rhombohedral BiSbI₆ (space group R3)
functional: MACE-MPA-0+D3(BJ) (machine-learned potential)
remark: without LO-TO splitting
top zone-centre optical mode: 159 1/cm

tetragonal PdAs₂ (space group I4/mmm)
functional: rev-vdW-DF2
remark: doubtful: it includes the strain energy of another functional's geometry
formation energy: -0.05 eV atom⁻¹

rhombohedral Cd₂Zn₃S₄Se (space group R3m), neutral zinc vacancy (next to 4 S), 40-atom cell
functional: DFT-PBE
remark: doubtful: the moment doesn't fit the electron count, so bands are partly filled on this k-mesh
M_tot per cell: 1.575 μB
maximum site-projected spin moment: 0.206 μB

monoclinic NbO₂ (0 0 1) surface (space group C2/m), 18.9 Å film
functional: DFT-PBE
computed bandgap energy: 0.00 eV
lab value: bulk NbO2 (I41/a): band gap 0.88 eV

orthorhombic TiTaSi₄ (space group F222)
functional: r2SCAN+rVV10
DOS near E_F (about ±0.2 eV): 0.245 states/eV per atom

Mg3Se2S (space group Cmc21)
functional: DFT-PBEsol
mean interatomic distance between sulfur and its 4 nearest neighbouring atoms: 2.451 Å

tetragonal SiGe₃O₈ (space group P-4m2)
functional: DFT-PBEsol
cell volume per atom: 19.8 Å3/atom

rhombohedral LiAsF₆ (space group R-3)
functional: HSE06@PBE
computed max. energy gap near E_F: 8.199 eV
computed gap between the highest occupied and lowest unoccupied levels: 8.199 eV

rhombohedral Ba₂PCl (space group R-3m)
functional: DFT-PBE
computed bandgap energy: 1.21 eV

tetragonal Au (space group I4/mmm), neutral interstitial carbon, under +1.6% of biaxial strain in the (001) plane, 27-atom cell, from the pure elements
functional: revPBE+D3(BJ)
remark: doubtful: it includes the strain energy of another functional's geometry
ΔE_f: 4.67 eV

tetragonal MgZn₄S₅ (1 0 0) surface (space group I-4), 4.3 Å film
functional: DFT-PBEsol
average nearest-neighbor distance: 2.223 Å
film thickness (nucleus to nucleus): 3.576 Å
shortest interatomic distance: 2.164 Å

TiCo (space group Pm-3m), (110) surface, 12.5 Å film
functional: DFT-PBEsol
remark: doubtful
DOS near E_F (about ±0.2 eV): 0.967 states/eV per atom
spin polarisation of the electronic states near the Fermi level: 11.06 %
maximum site-projected spin moment: 0.463 μB

η2-AlCu, neutral antisite aluminum on the copper sublattice (site 1 of 3), 30-atom cell, Al-rich
functional: DFT-PBEsol
remark: doubtful: it includes the strain energy of another functional's geometry
ΔE_f: 0.56 eV

rhombohedral Li₂TaNbO₆ (space group R3), lead replacing lithium (site 1 of 2), 1 in 8
functional: DFT-PBE
substitution energy E_sub: 3.98 eV

rhombohedral Hg₂Zn₃S₄Se (11-20) surface (space group R3m), 5.9 Å film
functional: DFT-PBEsol
computed E_g^dir: 1.721 eV

double perovskite Ba₂ZnMoO₆ (1 1 0) surface, 5.8 Å film
functional: SevenNet-0 (machine-learned potential)
surface energy σ: 0.64 J m⁻²

chalcopyrite AgGaTe₂ (1 1 0) surface, 4.4 Å film
functional: HSE06@PBE
E_vac − E_CBM: 3.46 eV

monoclinic SiC (space group Cm)
functional: GFN1-xTB (tight binding)
cell volume per atom: 11.9 Å3/atom
lab value: SiC (R3m): volume 10.36 Å³/atom (diffraction)

MoSeTe, ultrathin sheet
functional: DFT-r2SCAN
electron work function: 4.86 eV

monoclinic Ga₇PAs₅Sb (space group Cm), neutral antisite phosphorus on the arsenic sublattice (site 3 of 5), 42-atom cell
functional: DFT-HSE06
computed max. energy gap near E_F: 0.526 eV
computed gap between the highest occupied and lowest unoccupied levels: 0.526 eV

orthorhombic MnCoSi
functional: DFT (LDA)
magnetic moment per atom: 1.02 μB per atom

monoclinic CaSc₂ZrO₆ (0 1 0) surface (space group P2₁/c), 10.3 Å film
functional: DFT-PBEsol
E_vac − E_VBM: 6.49 eV

monoclinic CdZnP₂S₆ (space group C2), ultrathin sheet, 2 layers
functional: SevenNet-0+D3(BJ) (machine-learned potential)
cleavage energy E_cl: 0.30 J m⁻²

tetragonal LaCo₂Ge₂ (space group I4/mmm)
functional: DFT-PBEsol
cell volume per atom: 16.5 Å3/atom